{"formula": "RbKAgP", "sg": "P21/m", "xc": "HSE06", "density [g/cm³]": 3.610, "mean distance to the nearest neighbour [Å]": 2.932, "lattice constant a [Å]": 6.321, "lattice constant b [Å]": 6.086, "lattice constant c [Å]": 6.514, "β of the conventional cell [°]": 104.8}
{"formula": "orthorhombic Ag3AuTi3", "sg": "Cmcm", "case": "Cmcm atomic arrangement with 44% mixed pairs", "xc": "PBEsol", "density [g/cm³]": 9.607, "mean distance to the nearest neighbour [Å]": 2.738, "lattice constant a [Å]": 4.688, "lattice constant b [Å]": 20.90, "lattice constant c [Å]": 4.687}
{"formula": "monoclinic PS2Y3", "sg": "C2/m", "case": "C2/m configuration", "xc": "r²SCAN", "density [g/cm³]": 4.603, "mean distance to the nearest neighbour [Å]": 2.763, "lattice constant a [Å]": 6.828, "lattice constant b [Å]": 11.84, "lattice constant c [Å]": 6.849, "β of the conventional cell [°]": 109.4}
{"formula": "trigonal Cd6Mg2S5Se3", "sg": "P3m1", "xc": "r²SCAN", "density [g/cm³]": 4.474, "mean distance to the nearest neighbour [Å]": 2.535, "lattice constant a [Å]": 4.193, "lattice constant c [Å]": 27.30, "mean distance from the Cd site to its 4 nearest neighbours [Å]": 2.585}
{"formula": "Hf3Pt4Ge4", "sg": "Immm", "xc": "r²SCAN", "density [g/cm³]": 14.32, "mean distance to the nearest neighbour [Å]": 2.564, "lattice constant a [Å]": 4.066, "lattice constant b [Å]": 6.877, "lattice constant c [Å]": 13.32, "mean distance from the Pt site to its 10 nearest neighbours [Å]": 2.767}
{"formula": "rhombohedral AlLu3Te6", "sg": "R-3", "xc": "r²SCAN", "density [g/cm³]": 6.960, "mean distance to the nearest neighbour [Å]": 2.888, "lattice constant a [Å]": 7.357, "lattice constant c [Å]": 20.12, "mean distance from the Lu site to its first shell of neighbours [Å]": 3.074}
{"formula": "trigonal Au2P4Pb3Zn2", "sg": "P-3m1", "xc": "r²SCAN", "density [g/cm³]": 8.798, "mean distance to the nearest neighbour [Å]": 2.633, "lattice constant a [Å]": 4.148, "lattice constant c [Å]": 16.09, "mean distance from the Au site to its 3 nearest neighbours [Å]": 2.408}
{"formula": "tetragonal Cu2MgPd5", "sg": "I4/mmm", "xc": "r²SCAN", "density [g/cm³]": 9.970, "mean distance to the nearest neighbour [Å]": 2.652, "lattice constant a [Å]": 3.911, "lattice constant c [Å]": 14.88, "mean distance from the Cu site to its 12 nearest neighbours [Å]": 2.664}
{"formula": "orthorhombic CdP2Sn", "sg": "Amm2", "xc": "r²SCAN", "density [g/cm³]": 4.717, "mean distance to the nearest neighbour [Å]": 2.506, "lattice constant a [Å]": 8.385, "lattice constant b [Å]": 8.329, "lattice constant c [Å]": 11.82, "lab value": "CdP2Sn (chalcopyrite, I-42d): density 4.853 g/cm³ (X-ray)"}
{"formula": "Ga4BSbAs4", "sg": "Imm2", "xc": "r²SCAN", "density [g/cm³]": 5.389, "mean distance to the nearest neighbour [Å]": 2.393, "lattice constant a [Å]": 3.935, "lattice constant b [Å]": 3.941, "lattice constant c [Å]": 28.26, "mean distance from the Sb site to its 4 nearest neighbours [Å]": 2.459}
{"formula": "Mn6Al5Ge", "sg": "Cmmm", "xc": "PBEsol", "density [g/cm³]": 6.053, "mean distance to the nearest neighbour [Å]": 2.472, "lattice constant a [Å]": 4.144, "lattice constant b [Å]": 12.46, "lattice constant c [Å]": 5.707, "mean distance from the Mn site to its 14 nearest neighbours [Å]": 2.686}
{"formula": "hexagonal Kr", "sg": "P6_3/mmc", "xc": "HSE06+D3", "density [g/cm³]": 2.458, "mean distance to the nearest neighbour [Å]": 4.309, "lattice constant a [Å]": 4.309, "lattice constant c [Å]": 7.043, "mean distance from the Kr site to its 12 nearest neighbours [Å]": 4.310, "lab value": "Kr (P63/mmc): a = 4 Å (film, 26 K); Kr (solid, Fm-3m): density 2.801 g/cm³ (115.76 K, solid at melting point)"}
{"formula": "orthorhombic BeLi2SiTe4", "sg": "Ama2", "xc": "PBEsol", "density [g/cm³]": 4.310, "mean distance to the nearest neighbour [Å]": 2.475, "lattice constant a [Å]": 8.466, "lattice constant b [Å]": 8.749, "lattice constant c [Å]": 11.68}
{"formula": "tetragonal Al4B2P3Sb3", "sg": "P-4m2", "xc": "r²SCAN", "density [g/cm³]": 3.828, "mean distance to the nearest neighbour [Å]": 2.324, "lattice constant a [Å]": 3.864, "lattice constant c [Å]": 17.07, "mean distance from the B site to its 4 nearest neighbours [Å]": 2.264}
{"formula": "triclinic Cl2P", "sg": "P-1", "xc": "r2SCAN+D3(BJ)", "density [g/cm³]": 2.085, "mean distance to the nearest neighbour [Å]": 2.056, "lattice constant a [Å]": 4.373, "lattice constant b [Å]": 6.285, "lattice constant c [Å]": 6.465, "mean distance from the Cl site to its first shell of neighbours [Å]": 2.057}
{"formula": "tetragonal AgNb3", "sg": "P4/nmm", "xc": "r²SCAN", "density [g/cm³]": 8.989, "mean distance to the nearest neighbour [Å]": 2.817, "lattice constant a [Å]": 3.339, "lattice constant c [Å]": 12.81, "mean distance from the Ag site to its 14 nearest neighbours [Å]": 3.035}
{"formula": "L21 Co2MnSi", "case": "(001) in-plane biaxial strain of +1.6%", "xc": "PBEsol", "density [g/cm³]": 7.652, "mean distance to the nearest neighbour [Å]": 2.420, "shortest distance from Si to its first shell of neighbours [Å]": 2.420, "longest distance from Si to its first shell of neighbours [Å]": 2.420, "strain normal to the (001) plane [%]": -1.706}
{"formula": "tetragonal CaNPt", "sg": "P4_2/mmc", "xc": "r²SCAN", "density [g/cm³]": 8.178, "mean distance to the nearest neighbour [Å]": 2.124, "lattice constant a [Å]": 3.783, "lattice constant c [Å]": 7.071, "mean distance from the Ca site to its 4 nearest neighbours [Å]": 2.589}
{"formula": "Hg3Mg4S3Te4", "sg": "R3m", "xc": "r²SCAN", "density [g/cm³]": 5.207, "mean distance to the nearest neighbour [Å]": 2.620, "lattice constant a [Å]": 4.374, "lattice constant c [Å]": 75.37, "mean distance from the Mg site to its 4 nearest neighbours [Å]": 2.656}
{"formula": "tetragonal BiInNb2O8", "sg": "I-4", "xc": "HSE06", "density [g/cm³]": 7.125, "mean distance to the nearest neighbour [Å]": 1.942, "lattice constant a [Å]": 5.187, "lattice constant c [Å]": 11.04, "mean distance from the Nb site to its 4 nearest neighbours [Å]": 1.865}
{"formula": "LiHoO2", "sg": "R-3m", "xc": "PBEsol", "density [g/cm³]": 7.150, "mean distance to the nearest neighbour [Å]": 2.267, "lattice constant a [Å]": 3.319, "lattice constant c [Å]": 14.89, "mean distance from the Li site to its 6 nearest neighbours [Å]": 2.316}
{"formula": "hexagonal AlAuNd", "sg": "P-62m", "xc": "PBEsol", "density [g/cm³]": 9.549, "mean distance to the nearest neighbour [Å]": 2.842, "lattice constant a [Å]": 7.243, "lattice constant c [Å]": 4.228, "mean distance from the Au site to its first shell of neighbours [Å]": 2.898}
{"formula": "SC16 AlAs", "xc": "r²SCAN", "density [g/cm³]": 4.002, "mean distance to the nearest neighbour [Å]": 2.409, "lattice constant a [Å]": 6.968, "mean distance from the Al site to its 4 nearest neighbours [Å]": 2.489, "lab value": "AlAs (F-43m): density 3.7 g/cm³"}
{"formula": "trigonal AuCo3Sn2", "sg": "P-3m1", "case": "antiferromagnetic order between adjacent (11-20) planes", "xc": "PBEsol", "density [g/cm³]": 11.87, "mean distance to the nearest neighbour [Å]": 2.577}